Computed values

Task: estimate the hybrid DFT (HSE06) result for the (010) surface of BiIn3Se6 (P21/m) (8.3 Å film).
Answer: calculated min. direct gap 2.449 eV

Q: What does HSE12 give for a sheet of Zr2Sn2S7Se (Pm) (1 layer)?
A: The calculated min. direct gap is 1.499 eV.

Q: What does DFT (r2SCAN) give for CoSnTcTi (F4̄3m, No. 216) (remark: doubtful: the gap is so narrow that the bands may be crossed or inverted)?
A: The calculated min. direct gap is 0.044 eV.

Q: What does HISS give for GeInS₃ (P3̄1m, No. 162)?
A: The calculated min. direct gap is 3.182 eV and the hole effective mass (harmonic mean over directions) is 1.375 m0.

Q: What does hybrid DFT (HSE06) give for a (010)-oriented AgSSrTe₂Y surface (Cmcm, No. 63) (7.1 Å slab)?
A: The calculated min. direct gap is 1.783 eV.

Task: estimate the HSE06@PBE result for a nanosheet of GaInSSe (Cm, No. 8) (2 monolayers).
Answer: calculated min. direct gap 2.706 eV

As measured, LaNbO4 (C2/c) has an optical gap of 4.35 eV (from a fit that allows for excitons, at an unstated temperature, by diffuse reflectance, on a powder).
Q: What does hybrid DFT (HSE06) give for a (110)-oriented fergusonite LaNbO₄ surface (4.9 Å slab)?
A: The calculated min. direct gap is 5.769 eV.

Task: estimate the HSEsol result for a (010)-oriented HfMg₃N₆Ti₂ surface (C2/m, No. 12) (13.8 Å slab).
Answer: calculated min. direct gap 1.677 eV

Task: estimate the DFT (LDA) result for a (010)-oriented PbSSnTe surface (Cm, No. 8) (8.6 Å slab).
Answer: calculated min. direct gap 0.999 eV

Task: estimate the HISS result for a (112̄0)-oriented MgPbSSe surface (P6̄m2, No. 187) (4.0 Å slab).
Answer: calculated min. direct gap 3.014 eV

Q: What does HISS give for a (110)-oriented AgSScSe₂Sr surface (Cmcm, No. 63) (3.8 Å slab)?
A: The calculated min. direct gap is 2.289 eV.

Q: What does hybrid DFT (HSE06) give for the (100) surface of Cs3Rb2I5 (C2/m) (15.3 Å film)?
A: The calculated min. direct gap is 3.820 eV.

Task: estimate the DFT (r2SCAN) result for the (110) surface of Pb4SnSe5 (C2/m) (8.1 Å film).
Answer: calculated min. direct gap 1.328 eV

Q: What does DFT-PBEsol give for a (100)-oriented Cl₂LiRb surface (P4/nmm, No. 129) (4.7 Å slab)?
A: The calculated min. direct gap is 5.103 eV.

Task: estimate the HISS+SOC result for a (100)-oriented Mg₂Sn₂Sr surface (P4/nmm, No. 129) (7.1 Å slab).
Answer: calculated min. direct gap 0.566 eV

Experiment gives bulk GaAs (F-43m) a band gap of 1.43 eV (bulk).
Task: estimate the hybrid DFT (HSE06) result for the (100) surface of GaAs (P42/mnm) (6.9 Å film).
Answer: calculated min. direct gap 1.700 eV

Task: estimate the HSE06+D3 result for a nanosheet of S₅SeSn₃ (P31m, No. 157) (2 monolayers).
Answer: calculated min. direct gap 2.380 eV and hole effective mass (harmonic mean over directions) 0.448 m0

Task: estimate the hybrid DFT (HSE06) result for the (100) surface of LaZnSi (I-4m2) (4.2 Å film).
Answer: calculated min. direct gap 0.442 eV

Q: What does r²SCAN+D3(BJ) give for a nanosheet of Hf₂S₉SeSn₃ (Cm, No. 8) (2 monolayers)?
A: The calculated min. direct gap is 1.610 eV.

Q: What does hybrid DFT (HSE06) give for the (11-20) surface of MgHgS2 (R-3m) (7.9 Å film)?
A: The calculated min. direct gap is 3.532 eV.

Q: What does DFT-PBEsol give for a (100)-oriented Hg₄S₅Zn surface (I4̄m2, No. 119) (6.1 Å slab)?
A: The calculated min. direct gap is 0.898 eV.

Q: What does hybrid DFT (HSE06) give for AgCs₃F₄ (Immm, No. 71)?
A: The calculated min. direct gap is 4.053 eV.

In experiments on bulk Cu2GeSe3 (Imm2), the band gap is 0.8 eV (thermal gap).
Q: What does hybrid DFT (HSE06) give for a (110)-oriented Cu₂GeSe₃ surface (Cmc2₁, No. 36) (11.7 Å slab)?
A: The calculated min. direct gap is 1.453 eV.

Measurements on Rh2S3 (Pbcn) find a band gap of 0.8 eV (orthorhombic, thermal gap).
Q: What does DFT-PBEsol give for bowieite (Rh₂S₃)?
A: The calculated min. direct gap is 0.228 eV.